Computed values

Compound & Symmetry & Theory & Formation energy [eV per atom] & lab value \\
\hline
Tl2SeCl6 & Fm-3m & HSEsol & -0.7 & - \\
LiHg3 & P63/mmc & r²SCAN & -0.2 & formation enthalpy -110 kJ/mol (give or take 0.022, at 291 K) \\
CuPdBa2 & P63/mmc, no. 194 & vdW-DF3-opt2 & -0.3 & - \\
Gd2Zn6Ge3 & P-62m & r²SCAN & -0.4 & - \\
gamma-TeO2 & - & r²SCAN & -1.1 & TeO2 (P41212): formation enthalpy -322.7 kJ/mol \\
Zn2CuCa2P3 & P63/mmc, no. 194 & r²SCAN+rVV10 & -0.9 & - \\
V2CuTe4 & Pm, no. 6 & r²SCAN & -0.4 & - \\
LiSrSb & Pnma & optB86b-vdW & -1.0 & - \\